Simulation summary

Crystal & Symmetry & Case & Method & Remark & Result & experiment \\
\hline
BiAuCa & #194 & - & DFT (r2SCAN) & - & ΔE_f -0.7 eV/atom & - \\
CH₃Cl₃Sn & #62 & under an applied pressure of 2 GPa & rVV10 & - & computed min. direct gap 3.128 eV & - \\
BaCa3Ge4O12 & Pm & - & DFT-PBEsol & doubtful & hole eff. mass (directional harmonic avg.) 2.071 m_e & - \\
MgHg₂SSe₂ & #164 & - & WC & - & computed energy gap 0.0 eV & - \\
InRuMg & #38 & -3.6% biaxial (001) strain at constant perpendicular cell length & LDA+SOC & - & computed energy gap 0.0 eV & - \\
NiMg₂O₃ & #164 & - & rigid-ion Morse (force field) & - & bulk modulus B 176 GPa & - \\
krypton (Kr) & #166 & - & HSE06+D3 & - & computed min. direct gap 8.647 eV; energy relative to hcp -0.39 meV per atom & Kr (Fm-3m): band gap 11.6 eV (exciton series limit in absorption and reflection) \\
Ruddlesden–Popper Sr3V2O7 & I4/mmm & at 4.5 GPa & hybrid DFT (HSE06) & - & highest spin moment of any atom 1.053 μB & - \\
NiS2 & P-3m1 & - & r2SCAN+D3(BJ) & - & bulk modulus B 61 GPa & NiS2 (vaesite, Pa-3): bulk modulus 109 GPa (linear P-V fit to 4 GPa, static compression) \\
SnGe2Se3 & P21/m & - & rev-vdW-DF2 & - & volume 25 Å3/atom & - \\
Zn₂AsN₃ & #36 & - & MACE-MPA-0 (machine-learned potential) & without LO-TO splitting & maximum zone-center phonon frequency (no LO-TO splitting) 732 cm-1 & - \\
LiGeP & P63mc & - & DFT (r2SCAN) & - & ΔE_f -0.4 eV/atom & - \\
TaZr₂Te₆ & #12 & - & r2SCAN+D3(BJ) & - & ΔE_f -0.8 eV/atom & - \\
SnGeS2 & P4/mmm & - & DFT-PBEsol & - & ΔE_f -0.3 eV/atom & - \\
Pt₃Pd₃Ge₈ & #6 & Pm ordered phase, 75% dissimilar pairs & PET-OMat-S (machine-learned potential) & - & lowest optical phonon frequency at Γ (imaginary shown as negative) 31.91 cm-1 & - \\
cubic calcium fluoride & - & biaxial ε_∥ = -1.5%, (110) plane & hybrid DFT (HSE06) & - & computed min. direct gap 9.660 eV; hole eff. mass (directional harmonic avg.) 1.852 m_e; strain energy per atom 2.891 meV per atom; average in-plane stress (σ_xx + σ_yy)/2 (tensile > 0) -2.318 GPa & unstrained CaF2 (Fm-3m): smallest direct gap 12.1 eV (far-UV reflectance) \\